Calculated properties

Compound; Symmetry; Case; Functional; Remark; Result; measured
Ca4Pt; Pm-3m, #221; cell parameters taken from Ca4Ni; DFT-PBEsol; -; min. optical phonon freq. at Γ (imag. as negative) 53.29 cm⁻¹; -
InBrI2; Cm, #8; -; BEEF-vdW; -; volume 48.8 Å³ per atom; -
RuCo2Ag; P3m1, #156; 6 GPa; optB86b-vdW; -; magnetization M 0.71 μB/atom; -
LaCu2Ga3; P6/mmm, #191; -; DFT-PBEsol; -; bulk elastic modulus 100 GPa; -
MoRu2Zn; Fm-3m; at 10 GPa; PET-MAD-S 1.6 (machine-learned potential); -; min. optical phonon freq. at Γ (imag. as negative) 179.5 cm⁻¹; -
hexagonal close-packed Zn; -; starting from hexagonal close packing; optB88-vdW; -; "(ρλ)_ab 10.02 10⁻¹⁶ Ω m²; ρλ figure of merit for c-axis transport 7.758 10⁻¹⁶ Ω m²"; -
WRe2S5Te; Cm, #8; -; r²SCAN+D3(BJ); -; volume 19.4 Å³ per atom; -
hexagonal Mn3Ge; P63/mmc, #194; biaxial ε_∥ = +1.2%, (11-20) plane; DFT (r2SCAN); -; "N(E) within ~0.2 eV of E_F 0.750 states/eV per atom; DOS spin polarization near E_F -34.02 %; largest on-site spin moment 3.641 μ_B; ΔE vs. the undeformed cell 1.997 meV atom⁻¹; average in-plane normal stress (+ tensile, − compressive) 1.646 GPa"; unstrained Mn3Ge (hexagonal, breathing kagome, P63/mmc): ordered moment = 2.2 μB (for Mn, 10 K, polarized neutron diffraction)
4H-ZnS; P63mc; at 7.5 GPa; DFT-PBEsol; -; calculated electronic band gap 2.48 eV; ZnS (4H, P63mc) at ambient pressure: band gap = 3.85 eV
CrAu3; Pm-3m, #221; cell parameters taken from CrIr3; DFT-PBEsol; -; min. optical phonon freq. at Γ (imag. as negative) 140.5 cm⁻¹; -
Fr2AuScBr2Cl4; I4/mmm; -; DFT-PBEsol; -; "min. optical phonon freq. at Γ (imag. as negative) -27.95 cm⁻¹; relative permittivity ε_r (electronic contribution, averaged over directions) 3.876; zero-frequency electronic refractive index (directional average) 1.969; refractive index difference n_e − n_o 0.206"; -
MgYCu4; F-43m, #216; -; HISS; -; calculated electronic band gap 0.00 eV; -
SbGaSSe2; R3m, #160; -; PET-OMat-S+D3(BJ) (machine-learned potential); -; "c44 8.25 GPa; Hill-averaged Poisson ratio 0.310"; -
K2Li2PtO4; C2/m; +0.5% uniaxial strain along [001]; DFT-PBEsol; -; volume 12.0 Å³ per atom; -
BaSn2O3; C2/c, #15; -; DFT (r2SCAN); without LO-TO splitting; ω_max(Γ) 636 cm⁻¹; -
SnMgSe2; P63mc; -; hybrid DFT (HSE06); -; calculated direct band gap 2.060 eV; -
Ag4Pt2GaSi; P-6m2, #187; -; DFT-PBEsol; -; volume 16.7 Å³ per atom; -
Ti2Mo; C2/m, #12; -; DFT (r2SCAN); -; "lattice parameter a 4.539 Å; cell length b 4.560 Å; lattice parameter c 5.110 Å; crystal density 6.472 g/cm³; mean nearest-neighbor separation 2.543 Å; lattice parameter β (conventional cell) 111.6 deg"; -
ordered HfSn0.5Si0.5O4; Cmm2, #35; -; DFT-PBEsol; -; electron effective mass m* 0.46 m0; -
LaCo2B2; I4/mmm, #139; -; MACE-MPA-0 (machine-learned potential); -; volume 13.1 Å³ per atom; -
Mg2NiZn3; R-3m, #166; -; hybrid DFT (HSE06); without LO-TO splitting; ω_max(Γ) 287 cm⁻¹; -
Sn3Ge2C; I-4m2; +1% uniaxial strain along [001]; PET-OMAD-S (machine-learned potential); -; min. optical phonon freq. at Γ (imag. as negative) 43.36 cm⁻¹; -
Be2CuScTe4; I-42m, #121; -; PET-OMat-S (machine-learned potential); -; volume 26.7 Å³ per atom; -
Ag2Au2SnPbO4; C2, #5; +1% equibiaxial strain in (001), other strain components zero; DD-r²SCANH; -; calculated direct band gap 2.097 eV; -
TeS2; C2, #5; 1 GPa; PBEsol on HSE06 bands + SOC; -; μ_h (300 K, directional average) 81.20 cm²/(V s); -
Ir6Cu3Mg2Zn; Cmm2, #35; -; hybrid DFT (HSE06); -; calculated electronic band gap 0.00 eV; -
HfTaGa; P4/nmm, #129; -; DFT-PBEsol; -; ρλ figure of merit for c-axis transport 18.92 10⁻¹⁶ Ω m²; -
B2NP; Pmc21, #26; -; DFT (r2SCAN); -; largest P–ligand distance in the first coordination shell 1.954 Å; -
Cu2InBSe4; I-4, #82; -; SevenNet-l3i5+D3(BJ) (machine-learned potential); -; enthalpy of formation -0.23 eV per atom; -
Nb2VFe3Ir3Ni3; P-1, #2; -; SevenNet-l3i5 (machine-learned potential); -; "G_H 63.47 GPa; modulus of elasticity (Hill average) 175.0 GPa; max. Γ phonon freq. (computed cell) 259.5 cm⁻¹; mixing energy relative to VFeIrNi and NbFeIrNi in the Pmmm structure -11.28 meV atom⁻¹; Hill-averaged Poisson ratio 0.378; isotropic aggregate V_P 5.175 km s⁻¹"; -
CaAsPN4; Cc, #9; -; DFT (r2SCAN); -; enthalpy of formation -0.54 eV per atom; -
AgAlSTe; I212121; -; MACE-MPA-0 (machine-learned potential); -; enthalpy of formation -0.53 eV per atom; -